Computed values

[HSE06] KNp2Se6 [Immm]: calculated E_g = 0.00 eV
[r²SCAN0] Mg2Be4Se3Te3 [P3m1]: calculated E_g = 2.86 eV
[N12-SX] In2Al4P5Sb [P3m1], +1.5% biaxial strain in the (10-10) plane, other dimensions held: calculated E_g = 1.02 eV
[DD-PBE0] cubic zinc peroxide, uniaxially strained by +3% along [110]: calculated E_g = 4.88 eV; vs observed: ZnO2 (Pa-3): band gap = 4.6 eV (nanostructure, optical absorption)
[PBEsol] wurtzite cadmium selenide, uniaxially strained by -1.2% along [1-100]: calculated E_g = 0.50 eV; vs observed: unstrained CdSe (P63mc): band gap = 1.7 eV (300 K)
[HSE06] copper aluminium diselenide (CuAlSe2) [Cm], in the CuAlS2 lattice: calculated E_g = 0.62 eV; vs observed: unstrained CuAlSe2 (phase not stated): band gap = 2.72 eV (78 K, direct, A transition, absorption)
[r2SCAN] BiSb3SeTe5, two-dimensional crystal, +4% in-plane uniaxial strain perpendicular to the shortest lattice vector, other dimensions fixed: calculated E_g = 0.75 eV
[LDA (VWN)] NbMoPt6 [P4/mmm]: calculated E_g = 0.00 eV